First-principles data

Within r2SCAN+rVV10, Ni3Sn (P63/mmc) is found to have a cell volume per atom of 12 Å³/atom. When Ni3Sn (P63/mmc) is measured, the volume is 12.89 Å³/atom (diffraction). In2Te (Cmcm) (biaxial ε_∥ = +2%, (100) plane) was studied in GGA-PBEsol, where its cell volume per atom equals 30 Å³/atom.